Q: What does r2SCAN meta-GGA give for ZrNiAg2 (No. 11)?
A: The formation energy per atom is -0.20 eV/atom.

Q: What does r²SCAN+U give for CaYFeO4 (No. 129)?
A: The mass density is 4.80 g cm⁻³ and the decomposition energy ΔEd (compound minus competing phases) is 89 meV/atom.

Q: What does r²SCAN+rVV10 give for NiCo3S4 (No. 166)?
A: The atomic volume is 14.4 Å^3/atom.

Task: estimate the r²SCAN+U, by a search for non-collinear orders result for Cu2FeRh3O7 (P-1).
Answer: total magnetization from a noncollinear calculation 0.00 μB per formula unit

Q: What does r²SCAN+U give for Co4Fe8V3O18(PO4)3 (No. 5)?
A: The formation energy per atom is -1.96 eV/atom.

Task: estimate the r2SCAN meta-GGA result for Cu4O (No. 194) (remark: the magnetic order is undecided).
Answer: magnetic moment 0.00 Bohr magnetons per atom

Q: What does r2SCAN meta-GGA give for Fe8Rh7Ag (No. 221)?
A: The mass density is 9.73 g cm⁻³, the decomposition energy ΔEd (compound minus competing phases) is 83 meV/atom, the crystal binding energy relative to isolated atoms is 5.02 eV/atom and the Fermi-level density of states is 0.81 per eV per atom.

Q: What does r2SCAN meta-GGA give for CaTiNb2N5 (No. 63)?
A: The formation energy per atom is -1.42 eV/atom.

Q: What does r2SCAN meta-GGA give for Co3Ga4 (No. 123)?
A: The maximum atomic magnetic moment μ_max is 1.09 μB, the saturation magnetization is 0.00 T, the absolute DOS spin polarization at EF is 0.00 % and the E(lowest non-FM order) − E(FM) is -31 meV per magnetic atom.

Q: What does r²SCAN+U give for BaFe2TiO6 (No. 8)?
A: The mass density is 5.48 g cm⁻³ and the decomposition energy ΔEd (compound minus competing phases) is 31 meV/atom.

Q: What does r²SCAN+U+rVV10 give for KMn3O6 (No. 63)?
A: The magnetic moment is 0.00 Bohr magnetons per atom.

Q: What does r2SCAN meta-GGA give for KClO3 (No. 115)?
A: The atomic volume is 17.9 Å^3/atom.
In the lab, KClO3 (P21/m) shows a volume of 17.05 Å³/atom (diffraction).

Q: What does the learned potential PET-MAD, at its own relaxed structure and not DFT's give for Y2Ge3N6 (No. 43)?
A: The equilibrium volume predicted by a machine-learned interatomic potential is 13.78 Å^3/atom, the MLIP formation energy (MLIP-relaxed structures) is -0.799 eV/atom and the formation energy with respect to competing phases, with relaxations and energies from the same ML interatomic potential is 20 meV/atom.

Task: estimate the r2SCAN meta-GGA result for the (112) surface of Cs5Au6 (P4/mmm).
Answer: specific surface energy 0.20 J m⁻²

Q: What does r2SCAN meta-GGA give for Ti4GaN2 (No. 63)?
A: The magnetic moment is 0.00 Bohr magnetons per atom.

Task: estimate the r²SCAN+rVV10 result for Cu3SF (P-1).
Answer: formation energy per atom -0.56 eV/atom

Task: estimate the r2SCAN meta-GGA result for BaSiBi (No. 12).
Answer: atomic volume 33.9 Å^3/atom

Q: What does r²SCAN+rVV10 give for GeMoO5 (No. 14)?
A: The computed direct band gap is 1.22 eV.

Task: estimate the r²SCAN+rVV10 result for MoCoPd3P5 (No. 3).
Answer: atomic volume 15.3 Å^3/atom

Q: What does r2SCAN meta-GGA give for Fe4Al3 (No. 139)?
A: The shear modulus G is 74 GPa and the Young's modulus of elasticity is 190 GPa.

Task: estimate the r²SCAN+rVV10 result for MnPt2AsF3 (No. 2).
Answer: formation energy per atom -1.70 eV/atom

Q: What does r²SCAN+rVV10 give for FeTe2 (No. 205)?
A: The formation energy per atom is -0.06 eV/atom.
In the lab, FeTe2 (Pnnm) shows a formation enthalpy of -17.2 kcal/mol (298 K).

Q: What does r2SCAN meta-GGA give for Sr2NbMoO6 (No. 124)?
A: The magnetic moment is 0.00 Bohr magnetons per atom.

Task: estimate the r2SCAN meta-GGA result for Mg2Ga2O5 (No. 12).
Answer: formation energy per atom -2.49 eV/atom

Task: estimate the r2SCAN meta-GGA result for Ti2CuSn (No. 123).
Answer: formation energy per atom -0.28 eV/atom

Q: What does r2SCAN meta-GGA give for Mn2NbAl (No. 225)?
A: The formation energy per atom is -0.23 eV/atom.

Task: estimate the r2SCAN meta-GGA result for Nb3Cr2In (Fd-3m).
Answer: mass density 7.93 g cm⁻³, decomposition energy ΔEd (compound minus competing phases) 321 meV/atom, crystal binding energy relative to isolated atoms 4.51 eV/atom and Fermi-level density of states 0.55 per eV per atom

Task: estimate the HSE06 hybrid DFT result for alpha-AuSe (No. 12).
Answer: computed VBM–CBM gap 0.00 eV
Measurements on AuSe (β, C2/m) find a band gap of 0.7 eV (bulk).

Task: estimate the r2SCAN meta-GGA result for Sn3Ge5 (I-42m).
Answer: formation energy per atom 0.04 eV/atom

Q: What does PBEsol+DMFT at 600 K with a fixed double counting give for Ca2Mn2C3 (C2/m) (double counting: fixed, bands: pbesol, kelvin: 600)?
A: The minimum of the magnetic-ion character at the VBM and at the CBM (DMFT, 0 if gapless or if the gap is set by a wide band) is 0.00 %.

Q: What does HSE06 hybrid DFT give for SrAgNbO4 (No. 66)?
A: The magnetic moment is 0.00 Bohr magnetons per atom.

Q: What does r2SCAN meta-GGA give for Fe5Pd (No. 123) (remark: the magnetic order is undecided)?
A: The magnetic moment is 2.41 Bohr magnetons per atom.